compound	symmetry	system	method	remark	result	experiment
La3Pd4Si4	Immm	-	r2SCAN	-	net spin moment 0.00 μB per atom	-
trigonal MoTeSe	P-3m1	(0001) surface plane	band alignment (HSE06, as a correction to r2SCAN+rVV10)	-	HSE06 driving force for photocatalytic H₂ evolution at pH 7 -0.40 eV; HSE06 driving force for water oxidation at pH 7 -0.17 eV; lesser of the H₂ and O₂ evolution margins in neutral water at the lowest-energy facet with the HSE06 hybrid functional -0.40 eV	-
Tm4ZrN5	I4/m	-	r2SCAN	-	ΔEf -2.12 eV per atom	-
CaNiGe2O6	C2/c	-	r2SCAN+U	-	calculated minimum vertical gap between the valence and conduction bands 3.31 eV	-
monoclinic Cu2MoO5	C2/m	-	r2SCAN+U	-	ΔEf -1.34 eV per atom	-
PrZnGe	P63/mmc	(10-14) surface	r2SCAN	on (10−14), N next to Pr, H to Ge and Pr	r2SCAN E_act for NH3_ads dissociation 0.88 eV; r2SCAN final-state (FS) energy of NH3 split into neighbouring adsorbates -1.22 eV; ETS(NH3 dissociation, r²SCAN) -0.086 eV	-
tetragonal Sr5Sn2Bi	I4/mcm	-	r2SCAN	-	mass per unit volume 4.87 g cm⁻³; ΔE vs. competing phases -4 meV atom⁻¹; E_coh per atom 3.10 eV per atom; D(EF) 0.06 per eV per atom	-
trigonal MgAl2Ge2	P-3m1	(0001) surface plane	r2SCAN	-	surface formation energy 0.64 J/m^2	-
Cu2PdGa	F-43m	-	r2SCAN+rVV10	-	mass per unit volume 9.78 g cm⁻³; E_coh per atom 4.21 eV per atom; D(EF) 0.313 per eV per atom	-
monoclinic Cu2CdSnSeS3	Cm	(010) surface plane	r2SCAN+rVV10	-	adsorption energy of undissociated H2S with the run's XC functional -0.93 eV	-
LiCaMgSiN3	C2/m	-	HSE06	-	calculated band gap 4.23 eV	LiCaMgSiN3 (C2/m): band gap = 4.6 eV (powder, doped, UV/vis reflectance edge)
triclinic DyMo4Tc2Se8	P-1	-	r2SCAN	-	mean atomic volume 20.3 Å³ per atom	-
trigonal Sc3ZnGa2	P-3m1	(10-12) surface plane	r2SCAN	-	surface formation energy 1.64 J/m^2	-
tetragonal YAg2	I4/mmm	(103) surface plane	r2SCAN+rVV10	-	work function φ 3.78 eV	-
cubic nickel orthotitanate	Fd-3m	species: O2	r2SCAN	-	decomposition energy per O2 released 4.67 eV per molecule; first-step weight loss due to O2 release 7.0 %	-
monoclinic strontium aluminate	-	copper interstitial	the study of a defect (r2SCAN, against HSE06's band edges)	-	formation energy of the defect with the Fermi level at mid-gap, under growth conditions that favour it 1.44 eV; copper interstitial defect formation energy relative to the pure element, with the Fermi level at midgap 1.44 eV	-